cubic perovskite TiPbO3
functional: PBE+U
G_Hill: 91.16 GPa
Young's modulus (Voigt–Reuss–Hill average): 232.4 GPa
elastic stiffness c11: 280.3 GPa
elastic stiffness c12: 117.9 GPa
elastic stiffness c44: 98.45 GPa
experiment: C11 = 234 GPa (cubic paraelectric, 783 K), C44 = 62 GPa (cubic paraelectric, 783 K); TiPbO3 (P4mm): Young's modulus = 81 GPa (298 K)

CoB (Pnma), -1.2% axial strain in the [100] direction
functional: DFT-LDA
remark: doubtful
density of states within about 0.2 eV of the Fermi energy: 0.133 states/eV per atom

TiHfPbSrO6 (I-4)
functional: LAK
calculated minimum direct energy gap: 3.325 eV

Sr2TiPbO6 (Amm2)
functional: HSEsol
calculated bandgap energy: 1.93 eV

TaMoN (P3m1)
functional: r2SCAN meta-GGA
density of states within about 0.2 eV of the Fermi energy: 0.618 states/eV per atom
Fermi velocity averaged over the Fermi surface: 5.549 10⁵ m/s

rock-salt PbTe (Fm-3m)
functional: DFT (PBE)
atomic volume: 35.3 Å³/atom
experiment: volume = 33.73 Å³/atom (diffraction)

InRhLi2 (F-43m), P = 5 GPa
functional: PET-OMat-S (machine-learned potential)
atomic volume: 14.8 Å³/atom

Fe2O3 (R-3c), +3% biaxial strain in the (0001) plane
functional: DFT (PBEsol)
spin polarization near E_F: -98.20 %
largest local spin magnetic moment μ_spin: 0.944 μB
mean in-plane stress σ_∥ (positive = tensile): 9.868 GPa
experiment: unstrained Fe2O3 (α, corundum, R-3c): ordered moment = 5 μB (for Fe, approximate, neutron diffraction)

Ti4NbN5 (C2/m)
functional: WC
density of states within about 0.2 eV of the Fermi energy: 0.432 states/eV per atom

delafossite AlCuO2 (R-3m)
functional: r2SCAN meta-GGA
remark: without LO-TO splitting
highest phonon wavenumber at q = 0 (without LO–TO splitting): 778 cm-1
experiment: highest zone-centre phonon = 767 cm⁻¹ (delafossite, powder, Raman spectroscopy)

SnGeSSe (Pmc21), +2% biaxial strain in the (001) plane
functional: PW91
hole conductivity effective mass (directional harmonic mean): 0.349 m_e

SnSi3O8 (C2/m), C2/m configuration
functional: rigid-ion Morse (force field)
relative energy E_rel (reference: P2/m ordering): -0.278 meV per atom